Computed values

Formula, Space group, Method, Cell volume per atom [Å3/atom], observed
TaIrBe, Pnma, DFT-PBE, 14, -
Ti2RePd, Fm-3m, DFT-PBE, 15, -
Gd2Au, Pnma, DFT-r2SCAN, 27, -
La2CdZrO6, P2_1/c, DFT-r2SCAN, 14, -
BeCN2, P4_2/mmc, DFT-PBE, 14, -
PrBS3, C2/c, DFT-r2SCAN, 23, "PrBS3 (Pna21): volume 20.15 Å³/atom (295 K, diffraction)"
Sr(OH)I, Pnma, r2SCAN+rVV10, 22, -
Mn3Fe4Co2Si3, Imm2, DFT-PBE, 11, -
BaCu, P6_3/mmc, r2SCAN+rVV10, 35, -
Li2MgF4, Imma, r2SCAN+U, 10, -
Ti3Tc3Ge2Si, P-62m, DFT-r2SCAN, 15, -
NaOH·4H2O, Pm, r2SCAN+rVV10, 8, -